When trigonal Al₂GaInO₆ in P3̄m1 is calculated with DFT (PBEsol), the ρ_calc is 5.415 g cm⁻³, the ⟨dNN⟩ is 1.915 angstrom, the lattice parameter a is 3.163 angstrom, the cell parameter along the c axis is 11.84 angstrom and the mean distance d_avg of the 5 nearest atoms from the Al site is 1.859 angstrom.
When hcp Sn in P6₃/mmc is calculated with DFT (PBEsol), the ρ_calc is 7.563 g cm⁻³, the ⟨dNN⟩ is 3.316 angstrom, the lattice parameter a is 3.341 angstrom, the cell parameter along the c axis is 5.394 angstrom and the minimum pair distance r_min around Sn sites is 3.316 angstrom. Measurements on Sn (phase not stated) find a density of 7.3 g/cm³ (293 K, higher of two allotrope values).
When monoclinic CdHfO₃ in C2/m is calculated with DFT (PBEsol), the ρ_calc is 8.295 g cm⁻³, the unit-cell parameter b is 3.255 angstrom, the cell parameter along the c axis is 7.248 angstrom and the conventional-cell β is 106.7 °.
We ran DFT (PBEsol) on Pb2TiSnO6 in P4/mmm (P4/mmm order with 33% unlike pairs) and found that its ρ_calc is 8.798 g cm⁻³ and its ⟨dNN⟩ is 2.132 angstrom.
When trigonal Cu₂MgTe₃ in P3m1 is calculated with DFT (PBEsol), the ρ_calc is 5.481 g cm⁻³, the ⟨dNN⟩ is 2.574 angstrom, the lattice parameter a is 4.222 angstrom, the cell parameter along the c axis is 20.96 angstrom and the mean distance d_avg of the 4 nearest atoms from the Cu site is 2.538 angstrom.
When trigonal BiIn₂LuO₆ in P3̄m1 is calculated with DFT (PBEsol), the ρ_calc is 8.162 g cm⁻³, the ⟨dNN⟩ is 2.156 angstrom, the lattice parameter a is 3.646 angstrom, the cell parameter along the c axis is 12.54 angstrom and the mean distance d_avg of the 6 nearest atoms from the Lu site is 2.294 angstrom.
When cubic Pt₃Zn₇ in Im3̄m is calculated with r2SCAN meta-GGA, the ρ_calc is 10.19 g cm⁻³, the ⟨dNN⟩ is 2.559 angstrom, the lattice parameter a is 8.793 angstrom and the mean first-shell distance ⟨R⟩ for the Zn site is 2.649 angstrom.
When BiInO3 in C2/m is calculated with DFT (PBEsol), the ρ_calc is 8.341 g cm⁻³, the ⟨dNN⟩ is 2.170 angstrom, the lattice parameter a is 13.39 angstrom, the unit-cell parameter b is 3.388 angstrom, the cell parameter along the c axis is 7.071 angstrom and the conventional-cell β is 112.6 °.
We ran DFT (PBEsol) on rhombohedral Hf₃N₈Si₃ in R3̄m and found that its ρ_calc is 8.093 g cm⁻³, its ⟨dNN⟩ is 1.889 angstrom, its lattice parameter a is 5.976 angstrom, its cell parameter along the c axis is 14.57 angstrom and its mean first-shell distance ⟨R⟩ for the Si site is 1.911 angstrom.
We ran DFT (PBEsol) on inverse perovskite CInSc₃ and found that its ρ_calc is 4.771 g cm⁻³, its ⟨dNN⟩ is 2.436 angstrom, its lattice parameter a is 4.499 angstrom and its mean distance d_avg of the 12 nearest atoms from the In site is 3.181 angstrom. In experiments on it, a = 4.54 Å (powder).
We ran rev-vdW-DF2 on InScPCl in P4mm and found that its ρ_calc is 3.549 g cm⁻³, its ⟨dNN⟩ is 2.753 angstrom, its lattice parameter a is 3.603 angstrom, its cell parameter along the c axis is 8.152 angstrom and its mean distance d_avg of the 4 nearest atoms from the Cl site is 2.952 angstrom.
We ran r2SCAN+D3(BJ) on NbCl5 in I4/m and found that its ρ_calc is 2.852 g cm⁻³, its ⟨dNN⟩ is 2.341 angstrom, its lattice parameter a is 7.963 angstrom, its cell parameter along the c axis is 4.961 angstrom and its mean first-shell distance ⟨R⟩ for the Cl site is 2.369 angstrom. Experimentally, NbCl5 (C2/m) has a density of 2.75 g/cm³ (298 K).
We ran DFT (PBE) on PtIr3Si4 in P4mm and found that its ρ_calc is 12.86 g cm⁻³, its ⟨dNN⟩ is 2.430 angstrom, its lattice parameter a is 3.313 angstrom, its cell parameter along the c axis is 10.40 angstrom and its mean distance d_avg of the 10 nearest atoms from the Ir site is 2.736 angstrom.
We ran DFT (PBEsol) on trigonal Hg₂MgTe₃ in P3m1 and found that its ρ_calc is 6.536 g cm⁻³, its ⟨dNN⟩ is 2.808 angstrom, its lattice parameter a is 4.597 angstrom, its cell parameter along the c axis is 22.45 angstrom and its mean distance d_avg of the 4 nearest atoms from the Hg site is 2.820 angstrom.
We ran DFT (PBEsol) on cubic CaCd₄La in F4̄3m and found that its ρ_calc is 7.061 g cm⁻³, its ⟨dNN⟩ is 3.134 angstrom, its lattice parameter a is 8.394 angstrom and its mean distance d_avg of the 16 nearest atoms from the Ca site is 3.519 angstrom.
When hexagonal BaH₂ in P6̄2m is calculated with DFT (PBE), the ρ_calc is 4.207 g cm⁻³, the ⟨dNN⟩ is 2.698 angstrom, the lattice parameter a is 6.813 angstrom, the cell parameter along the c axis is 4.105 angstrom and the mean first-shell distance ⟨R⟩ for the H site is 2.933 angstrom. In the lab, BaH2 (Pnma) shows a density of 4.21 g/cm³ (273 K, printed as specific gravity).
We ran DFT (PBEsol) on orthorhombic AgPdTi₂ in Pmm2 and found that its ρ_calc is 8.241 g cm⁻³, its ⟨dNN⟩ is 2.746 angstrom, its lattice parameter a is 2.746 angstrom, its unit-cell parameter b is 4.626 angstrom, its cell parameter along the c axis is 4.918 angstrom and its mean distance d_avg of the 12 nearest atoms from the Ag site is 2.805 angstrom.
When tetragonal CoCuTa₂ in P4/mmm is calculated with DFT (PBEsol), the ρ_calc is 14.19 g cm⁻³, the ⟨dNN⟩ is 2.663 angstrom, the lattice parameter a is 2.765 angstrom, the cell parameter along the c axis is 7.412 angstrom and the mean distance d_avg of the 14 nearest atoms from the Ta site is 2.859 angstrom.
When hexagonal CsLaO₂ in P6₃/mmc is calculated with DFT (PBEsol), the ρ_calc is 6.151 g cm⁻³, the ⟨dNN⟩ is 2.614 angstrom, the lattice parameter a is 3.736 angstrom, the cell parameter along the c axis is 13.57 angstrom and the mean distance d_avg of the 6 nearest atoms from the La site is 2.451 angstrom.
When rhombohedral Ge₂Sb₂Te₅ in R3m is calculated with rev-vdW-DF2, the ρ_calc is 6.163 g cm⁻³, the ⟨dNN⟩ is 2.952 angstrom, the lattice parameter a is 4.235 angstrom, the cell parameter along the c axis is 53.43 angstrom and the mean distance d_avg of the 6 nearest atoms from the Sb site is 3.095 angstrom. Measurements on Ge2Sb2Te5 (trigonal, P-3m1) find a density of 6.35 g/cm³ (single crystal, X-ray density).
We ran DFT (PBEsol) on tetragonal CoNi₃PdPt₃ in P4̄m2 and found that its ρ_calc is 15.02 g cm⁻³, its ⟨dNN⟩ is 2.555 angstrom, its lattice parameter a is 3.719 angstrom, its cell parameter along the c axis is 7.408 angstrom and its mean distance d_avg of the 12 nearest atoms from the Pd site is 2.691 angstrom.
We ran DFT (PBE) on hexagonal AlCTaTi in P6₃mc and found that its ρ_calc is 7.847 g cm⁻³ and its ⟨dNN⟩ is 2.318 angstrom.
We ran DFT (PBEsol) on tetragonal O₄TaTi in P4̄m2 and found that its ρ_calc is 8.053 g cm⁻³, its ⟨dNN⟩ is 1.976 angstrom, its lattice parameter a is 3.459 angstrom, its cell parameter along the c axis is 5.047 angstrom and its mean distance d_avg of the 4 nearest atoms from the Ti site is 1.987 angstrom.
We ran DFT (PBE) on hexagonal InScSe₃ in P6₃/mmc and found that its ρ_calc is 4.821 g cm⁻³, its ⟨dNN⟩ is 2.683 angstrom, its lattice parameter a is 4.369 angstrom, its cell parameter along the c axis is 16.53 angstrom and its mean first-shell distance ⟨R⟩ for the Se site is 2.757 angstrom.